DFT results

[GGA-PBE] HfGeO4 (hafnium germanate) (P-4m2, No. 115), at the lattice parameters of HfSnO4: nearest-neighbor distance averaged over all atoms = 2.010 angstrom, mean distance d_avg of the 4 nearest atoms from the Ge site = 1.994 angstrom
[PET-MAD-S 1.6 (machine-learned potential)] SiGe (Pmm2, No. 25), +1.5% biaxial strain parallel to (001) (remark: without LO-TO splitting): top zone-centre optical mode = 464 1/cm; vs experiment: Si0.5Ge0.5 (diamond-type random alloy, Fd-3m): highest zone-centre phonon = 490 cm⁻¹ (film, 300 K, Raman scattering)
[GGA-PBEsol] TiRuIrAl (P4mm): unit-cell parameter a = 3.040 angstrom, unit-cell parameter c = 5.987 angstrom, D_calc = 11.05 g/cm3, nearest-neighbor distance averaged over all atoms = 2.601 angstrom, minimum first-shell coordination distance d_min of Al = 2.605 angstrom, largest Al–ligand distance in the first coordination shell = 3.076 angstrom
[CHGNet 0.3.0 (machine-learned potential)] TaS2, sheet, +2% biaxial strain in its plane: strain energy = 6.702 meV per atom, mean in-plane stress (σxx + σyy)/2 (negative in compression) = 1.618 N/m
[GGA-PBEsol] GeSi2N4 (Cc), -3% uniaxial strain along [001]: atomic volume = 10.0 Å3/atom
[GGA-PBE] MgZnO2 (Cm, No. 8), [010] axis strained by +2.4%, remaining dimensions unchanged: mh* (harmonic average over directions) = 0.848 m_0
[rev-vdW-DF2] MnPS3 (C2/m), +3% biaxial strain in the (001) plane: unit-cell parameter a = 6.173 angstrom, unit-cell parameter b = 10.71 angstrom, unit-cell parameter c = 6.637 angstrom, D_calc = 2.895 g/cm3, nearest-neighbor distance averaged over all atoms = 2.169 angstrom, minimum first-shell coordination distance d_min of S = 2.058 angstrom; vs experiment: MnPS3 (C2/m): a = 6.077, b = 10.524, c = 6.796 Å (on the paper's own axes)
[MACE-MPA-0 (machine-learned potential)] V2MoRu (Fm-3m, No. 225), at p = 6 GPa (remark: without LO-TO splitting): top zone-centre optical mode = 264 1/cm
[PET-MAD-S 1.6 (machine-learned potential)] MgZnSe2 (P-4m2), +1% biaxial strain in the (100) plane: strain energy = 1.503 meV per atom, average in-plane stress (tensile positive) = 0.987 GPa
[r2SCAN meta-GGA] La3ScO6 (Pm, No. 6): D_calc = 5.902 g/cm3, nearest-neighbor distance averaged over all atoms = 2.251 angstrom, unit-cell parameter a = 6.343 angstrom, unit-cell parameter b = 3.921 angstrom, unit-cell parameter c = 6.344 angstrom, ∠(a, c) of the conventional cell = 95.96 degrees
[GGA-PBE] Na2S (sodium monosulfide) (P6_3/mmc, No. 194), at p = 8 GPa: atomic volume = 17.1 Å3/atom; vs experiment: Na2S (Fm-3m) at ambient pressure: volume = 23.39 Å³/atom (diffraction)
[GGA-PBE] Au5Ag (P2/m, No. 10), +2.4% biaxial strain parallel to (001): unit-cell parameter a = 5.185 angstrom, unit-cell parameter b = 3.030 angstrom, unit-cell parameter c = 6.967 angstrom, D_calc = 16.58 g/cm3, nearest-neighbor distance averaged over all atoms = 2.885 angstrom, minimum first-shell coordination distance d_min of Ag = 2.881 angstrom
[GGA-PBE] Hg3Zn5Se8 (P3m1, No. 156): atomic volume = 26.2 Å3/atom
[PET-OMAD-S (machine-learned potential)] Sr2BN2Cl (R-3m, No. 166): atomic volume = 20.2 Å3/atom; vs experiment: Sr2BN2Cl (Pnma): volume = 19.73 Å³/atom (diffraction)
[PBEsol+D3(BJ)] Mg2ZnO3 (P-3m1, No. 164): atomic volume = 9.2 Å3/atom
[r2SCAN+D3(BJ)] Mo3ReS4Te4 (Pm), +2.4% biaxial strain in the (001) plane, other dimensions held: nearest-neighbor distance averaged over all atoms = 2.533 angstrom, minimum first-shell coordination distance d_min of Re = 2.445 angstrom, largest Re–ligand distance in the first coordination shell = 2.937 angstrom